Simulation summary

- tetragonal ordered HfSn0.5Si0.5O4 (I-4m2), (001) in-plane biaxial strain of +3%: LAK V/N 12.5 Å³ per atom
- hexagonal Ga1 P1 (P63/mmc): PBE+D3(BJ) V/N 16.8 Å³ per atom [measured: Ga1 P1 (F-43m): volume = 20.24 Å³/atom (diffraction)]
- monoclinic Cd3 S2 Se1 (Cm), (100) in-plane biaxial strain of -0.75%: Stillinger-Weber (force field) V/N 25.5 Å³ per atom
- trigonal ordered Sn0.0625Ge0.5625Si0.375 (P3m1), under uniaxial strain of +1% in the [0001] direction: DFT (PBE) V/N 23.3 Å³ per atom
- tetragonal Ni1 W1 (P4/mmm): DFT (PBE) V/N 13.4 Å³ per atom
- trigonal Ga1 Sb2 Y1 (P3m1): r2SCAN meta-GGA V/N 35.2 Å³ per atom
- WSi3O8 (C2), +1% uniaxial strain along [001]: DFT (PBEsol) V/N 16.5 Å³ per atom
- NaTaN2 (R-3m), +3% biaxial strain in the (0001) plane: r2SCAN meta-GGA V/N 12.5 Å³ per atom
- LiHgH2 (P4/mmm), at 10 GPa: DFT (PBEsol) V/N 10.0 Å³ per atom
- monoclinic Te (C2/m): r2SCAN meta-GGA V/N 32.7 Å³ per atom [measured: Te (P3221): volume = 33.77 Å³/atom (diffraction)]
- In3Al2P3As2 (Cm), -1.5% biaxial strain in the (001) plane: PET-OMat-S (machine-learned potential) V/N 24.6 Å³ per atom
- orthorhombic ordered Cd0.5Zn1.5SnO3 (Pmm2): MACE-MPA-0+D3(BJ) (machine-learned potential) V/N 15.9 Å³ per atom